HSE06 gives Lu2CI2 (R-3m, #166) a calculated least direct gap of 1.75 eV, a calculated band gap with spin-orbit coupling of 0.76 eV and a calculated least direct gap with spin-orbit coupling of 1.69 eV. HSE06 predicts that Ca3Ga2Sn2SiO12 (I41/acd, #142) has a calculated least direct gap of 4.85 eV, a calculated band gap with spin-orbit coupling of 4.85 eV and a calculated least direct gap with spin-orbit coupling of 4.85 eV. HSE06 gives Rb2MnSnCl6 (Fm-3m, #225) a calculated least direct gap of 3.44 eV and a calculated band gap with spin-orbit coupling of 3.29 eV. HSE06 gives SnIr2S5 (P2/m, #10) a calculated least direct gap of 1.86 eV, a calculated band gap with spin-orbit coupling of 1.77 eV and a calculated least direct gap with spin-orbit coupling of 1.88 eV. HSE06 predicts that BaTeO3 (P21/m) has a calculated least direct gap of 3.89 eV, a calculated band gap with spin-orbit coupling of 3.89 eV and a calculated least direct gap with spin-orbit coupling of 3.89 eV. As measured, it has a smallest direct gap of 3.8 eV (powder, diffuse reflectance) and a band gap of 3.7 eV (powder, diffuse reflectance). HSE06 predicts that Fe2(PO4)Cl (C2/c, #15) has a calculated least direct gap of 3.64 eV. HSE06 predicts that C22H26CdN8O6 (P-1, #2) has a calculated least direct gap of 4.46 eV and a calculated band gap with spin-orbit coupling of 4.45 eV. HSE06 gives Cs2RbBr3 (P-3m1, #164) a calculated least direct gap of 5.54 eV, a calculated band gap with spin-orbit coupling of 5.36 eV and a calculated least direct gap with spin-orbit coupling of 5.36 eV.